Task: estimate the HSE06 hybrid DFT result for CdSn2Se2S (I4/mmm) (remark: doubtful: it includes the strain energy of another functional's geometry).
Answer: energy of mixing from CdSn2S3 and CdSn2Se3 in the I4/mmm structure 2.688 meV/atom

Q: What does DFT-LDA give for Sc2Te3(010) surface (C2/m) (film thickness 6.1 Å)?
A: The calculated smallest direct gap is 0.559 eV.

Q: What does HISS give for Ge_{Si} in Pt2ZnSi2 (C2/m) (25% Ge-doped)?
A: The density of states within about 0.4 eV of the Fermi level is 0.202 states/eV per atom.

Task: estimate the r²SCAN+rVV10 result for Ni_{Sb} (q = 0) (4-fold site) in Ca2MgNi4Sb3 (P-4m2) (30-atom cell, chemical potentials of the pure elements) (remark: doubtful: it includes the strain energy of another functional's geometry).
Answer: formation energy 2.79 eV

Task: estimate the r2SCAN meta-GGA result for a (10-11) film of Au3SnBi3 (about 14 Å thick (on the ordered crystal's own axes), with Sb for the outermost Bi).
Answer: density of states within about 0.2 eV of the Fermi level 0.372 states/eV per atom

Q: What does r²SCAN+SOC give for Y6RuRh5 (Cmmm)?
A: The density of states within about 0.4 eV of the Fermi level is 0.389 states/eV per atom.

Task: estimate the HISS result for S_{Se} in chalcopyrite AgInSe2 (1/20 substitution).
Answer: calculated widest gap near the Fermi level 1.482 eV and calculated gap between filled and empty levels 1.482 eV
As measured, undoped AgInSe2 (chalcopyrite, I-42d) has a band gap of 1.24 eV (direct).

Task: estimate the TM result for Vac_{Pt} (q = 0) in MgPt2Al (I4/mmm) (32-atom cell, chemical potentials of the pure elements).
Answer: formation energy 2.35 eV

Task: estimate the r2SCAN meta-GGA result for ZnIn2GeN4 (I-42m).
Answer: formation energy -0.17 eV/atom

Task: estimate the HSE06 hybrid DFT result for S_{O} in YAuOSe (Cmme) (1/8 substitution).
Answer: calculated widest gap near the Fermi level 1.361 eV and calculated gap between filled and empty levels 1.361 eV

Task: estimate the BLYP result for YbPb3(111) surface (Pm-3m) (film thickness 8.3 Å) (remark: doubtful: it includes the strain energy of another functional's geometry).
Answer: surface energy 0.20 J/m2

Q: What does r²SCAN+D3(BJ) give for W substituting for Ta (site 2 of 3) in TaSe2 (P-6m2) (1 in 16)?
A: The lattice constant a is 3.443 Å, the lattice constant c is 25.69 Å, the mean distance from the doped site to its 6 nearest neighbours is 2.558 Å and the change in volume per atom is -0.311 %.

Q: What does r2SCAN meta-GGA give for Nb_{Ti} (q = 0) in TiNbAu (P4/nmm) (supercell of 24 atoms)?
A: The mean outward shift of the defect site's first shell of neighbours is 0.006 Å and the largest shift of a host atom is 0.032 Å.

Task: estimate the GGA-PBEsol result for CuAlSe2 (P42/m).
Answer: volume 24.7 Å³/atom
In the lab, CuAlSe2 (I-42d) shows a volume of 21.54 Å³/atom (diffraction).

Task: estimate the GGA-PBEsol result for a neutral S vacancy in Ba2Fe2OS2F2 (I4/mmm) (36-atom cell, from the pure elements).
Answer: formation energy 2.46 eV

Task: estimate the r2SCAN meta-GGA result for MnPt6Ni5(001) surface (P2/m) (film thickness 12.9 Å) (remark: doubtful).
Answer: work function 5.03 eV

Q: What does GGA-PBEsol give for Vac_{Si} (q = 0) (site 2 of 3) in Ca2TaPt3Si4 (P-4m2) (40-atom cell, chemical potentials of the pure elements)?
A: The formation energy is 1.68 eV.

Q: What does GGA-PBEsol give for the (100) surface of Au2PdSn (I-4m2) (6.1 Å film) (remark: doubtful)?
A: The density of states within about 0.2 eV of the Fermi level is 0.425 states/eV per atom.

Task: estimate the r2SCAN meta-GGA result for MoWO3 (R3c).
Answer: formation energy -1.80 eV/atom

Task: estimate the DFT-LDA result for Ca4In3(10-10) surface (R-3) (film thickness 8.3 Å) (remark: doubtful: it includes the strain energy of another functional's geometry).
Answer: surface energy 0.92 J/m2

Task: estimate the r2SCAN meta-GGA result for CoCu3Al4 (P4/mmm).
Answer: density of states within about 0.4 eV of the Fermi level 0.207 states/eV per atom, spin polarisation near the Fermi level -1.82 % and largest spin moment on one atom 0.840 μB

Task: estimate the r²SCAN+SOC result for Vac_{Pt} (q = 0) (next to 8 Al and 2 Cu) in IrPt2CuAl8 (C222) (36-atom cell, chemical potentials of the pure elements) (remark: doubtful: it includes the strain energy of another functional's geometry).
Answer: formation energy 2.83 eV

Task: estimate the r²SCAN+rVV10 result for MgMnCu2S4(100) surface (I-42m) (film thickness 5.3 Å) (remark: doubtful: it includes the strain energy of another functional's geometry).
Answer: surface energy 1.16 J/m2

Task: estimate the SevenNet-0 (machine-learned potential) result for a neutral Cu interstitial in AuSb2F12 (P-1) (30-atom cell, from the pure elements) (remark: doubtful: it includes the strain energy of another functional's geometry).
Answer: formation energy -0.12 eV